Calculated properties

Crystal & Symmetry & System & Functional & Result & experiment \\
\hline
B2 TmAu & - & - & PBE & E$_f$ -0.9 eV per atom & - \\
BaZnAsH & P4/nmm & - & r²SCAN & D$_{calc}$ 5.43 g/cm3; cohesive energy per atom 2.97 eV per atom & - \\
manganese chromium iodide MnCrI$_5$ & P-1, #2 & - & r²SCAN+U+rVV10 & E$_f$ -0.6 eV per atom & - \\
cesium potassium cadmium phosphide CsK$_2$Cd$_3$P$_3$ & P6$_3$/mcm, #193 & - & HSE06 & calculated band gap E$_g$ 1.0 eV & - \\
LiNiVF6 & P42nm & - & r²SCAN+U & volume per atom 11 A^3/atom & - \\
MgBe2B2N4 & P4/m & - & PBE & magnetization M 0.0 μ_B/atom & - \\
scandium chromium iodide ScCrI$_6$ & R3, #146 & - & r²SCAN+rVV10 & E$_f$ -1.0 eV per atom & - \\
Ru2FeSi & Fm-3m & - & r²SCAN & volume per atom 13 A^3/atom & - \\
hafnium osmium silicide HfOsSi & Amm2, #38 & - & r²SCAN & magnetization M 0.0 μ_B/atom & - \\
Lu-Fe-Ga compound Lu$_2$FeGa$_6$ & Fm-3m, #225 & - & PBE & E$_f$ -0.4 eV per atom & - \\
calcium iron germanide CaFe$_2$Ge$_2$ & I4/mmm, #139 & - & r²SCAN & calculated band gap E$_g$ 0.0 eV & - \\
MgV2O6 & I4/mmm & - & PBEsol & magnetization M 0.0 μ_B/atom & - \\
Zr5CAs3 & P63/mcm & - & r²SCAN & magnetization M 0.0 μ_B/atom & - \\
orthorhombic palladium disulfide & - & - & r²SCAN+rVV10, at 300 K with vibrations & vibrationally corrected r²SCAN volume at 300 K 19.11 A^3/atom & volume 18.99 Å³/atom (diffraction) \\
Pr-Ga compound PrGa$_2$ & P6/mmm, #191 & - & PBE & volume per atom 23 A^3/atom & volume 22.66 Å³/atom (diffraction) \\
strontium mercury oxide SrHgO$_2$ & R-3m, #166 & - & HSE06 & calculated direct band gap 4.20 eV & - \\
LiNiAsO$_4$ & Imma, #74 & element: Li & r²SCAN & calculated energy gap E$_g$ of the framework with all Li atoms removed 0.00 eV & - \\
Ba$_3$NS & C2/m, #12 & - & HSE06 & E$_f$ -1.1 eV per atom & - \\
Ag3FeCl6 & C2/m & - & r²SCAN+rVV10 & D$_{calc}$ 4.48 g/cm3; decomposition energy (negative if stable) 36 meV/atom; cohesive energy per atom 3.06 eV per atom & - \\
BaCr2F7 & Cc & - & r²SCAN & volume per atom 14 A^3/atom & - \\
double perovskite Ba$_2$ScTaO$_6$ & Fm-3m, #225 & - & r²SCAN & magnetization M 0.0 μ_B/atom & - \\
SiSBr$_2$ & P2$_1$/c, #14 & - & r²SCAN+D4 & magnetization M 0.0 μ_B/atom & - \\
thorium hafnium nitride ThHfN$_3$ & Cmce, #64 & - & HSE06 & calculated direct band gap 0.85 eV & - \\
Rb-Sr-Bi compound RbSrBi & Pnma, #62 & - & r²SCAN+rVV10 & D$_{calc}$ 4.90 g/cm3; decomposition energy (negative if stable) -49 meV/atom; cohesive energy per atom 2.66 eV per atom & - \\